DFT results

[revTPSS] GeSb2STe3, sheet (remark: doubtful): IP = 4.40 eV
[PBEsol] BiSbTe3, neutral Bi antisite on the Sb site (Bi_Sb) in a sheet, 20-atom cell: IP = 5.22 eV
[WC] ordered Mg0.4Hg0.4Zn0.2Te(010) surface (space group Cm), 4.5 Å film: IP = 5.41 eV
[PBE] InGaNAs(11-20) surface (space group P3m1), 3.7 Å film: IP = 5.13 eV
[r2SCAN] α-copper gallium oxide(11-20) surface, 8.9 Å film: IP = 4.73 eV
[LAK] GeO2 (germania), slab model of the (101) surface, about 7 Å thick, with Se for the outermost O: IP = 5.53 eV
[PBEsol] SnGeSb2Te5(010) surface (space group Cm), 6.1 Å film: IP = 4.41 eV
[PBE] Ga8TeSe3S4, sheet (remark: doubtful): IP = 5.69 eV
[PBE] ordered Sc0.8Al0.2N(110) surface (space group I4/mmm), 6.7 Å film: IP = 3.57 eV
[PBEsol+D3(BJ)] wurtzite aluminium phosphide(11-20) surface, 9.7 Å film: IP = 5.61 eV
[PBE] R-Nb2O5 (space group C2/m), (100) surface, 6.5 Å film: IP = 5.86 eV; vs measured: Nb2O5 (phase not stated): ionisation energy 7.79 eV
[rev-vdW-DF2] PbBr2 (lead(II) bromide) (space group P6_3mc), two-dimensional crystal, 2 layers: IP = 7.13 eV
[PBE+rVV10L] molybdomenite (lead selenite), two-dimensional crystal, 3 layers: IP = 5.84 eV
[PBE+D3(BJ)] LiInTe2 (lithium indium telluride) (space group P3m1), (11-20) surface, 4.5 Å film: IP = 5.78 eV
[r2SCAN+rVV10] zinc-blende aluminum arsenide(110) surface, 16.2 Å film: IP = 5.63 eV; vs measured: AlAs (F-43m): ionisation energy 6 eV
[HSEsol] ordered Si0.5Ge0.25Sn0.25(11-20) surface (space group P3m1), 4.1 Å film, hydrogen-capped: IP = 5.94 eV
[PBE] zinc-blende cadmium telluride(110) surface, 13.9 Å film: IP = 5.20 eV; vs measured: ionisation energy 5.8 eV ((110) face)
[LDA] monoclinic gallium(III) oxide(100) surface, 18.2 Å film: IP = 7.48 eV
[PBE] ordered Mg0.25Zn0.75O(010) surface (space group Amm2), 11.9 Å film: IP = 5.90 eV
[r2SCAN] BaSeO3 (barium selenite) (space group P2_1/m), (100) surface, 8.9 Å film: IP = 5.21 eV
[r2SCAN] Zn2CdHg3Te6(010) surface (space group Cm), 6.7 Å film: IP = 5.61 eV
[LDA] ordered Ga0.5Al0.5N(11-20) surface (space group P3m1), 4.7 Å film: IP = 5.76 eV
[HSE06] hexagonal lithium iodide(10-10) surface, 15.8 Å film: IP = 7.30 eV; vs measured: LiI (Fm-3m): ionisation energy 7.3 eV (photoemission threshold)
[rev-vdW-DF2] ordered PtS0.5Se1.5 (space group P2/m), two-dimensional crystal, 1 layer: IP = 5.99 eV
[HSE06@PBE] Ga2AlP3 (space group I-4m2), (100) surface, 7.7 Å film: IP = 5.96 eV
[SCAN] hexagonal-diamond Ge (space group P63/mmc), (11-20) surface, 8.0 Å film, hydrogen-capped: IP = 4.75 eV
[PBE+D3] BaHCl (barium hydride chloride), slab model of the (100) surface, about 9 Å thick: IP = 4.86 eV
[PBEsol] ordered Ge0.25Si0.75(11-20) surface (space group R3m), 3.9 Å film, hydrogen-capped: IP = 5.02 eV
[LDA] beta-silicon nitride(0001) surface, 7.3 Å film: IP = 5.91 eV
[PBE] chalcopyrite CuGaTe2 (space group I-42d), (110) surface, 6.5 Å film: IP = 4.93 eV
[PBEsol] ordered Cd0.5Zn0.5S(11-20) surface (space group R3m), 9.8 Å film: IP = 6.05 eV
[HSE06] SnPtSe3S, two-dimensional crystal (remark: doubtful): IP = 6.15 eV